Computed values

CaMg2Cd2 (space group I4/mmm) by TM → atomic volume 24.9 Å^3/atom
Zn2Y (space group P-62m, No. 189) by SCAN+rVV10 → ΔHf -0.45 eV atom⁻¹; vs experiment: Zn2Y (Imma): formation enthalpy = -143.8 kJ/mol (powder, 298 K, zinc vapour pressure by dew point)
Cs6Te2SeS (space group P3), on the lattice of Fr6Te2SeS by DD-RSH-CAM → calculated Eg (direct) 3.878 eV
MoScC2 (space group P6_3/mmc, No. 194) by SG4 (remark: without LO-TO splitting) → highest-frequency Γ mode without LO–TO splitting 650 1/cm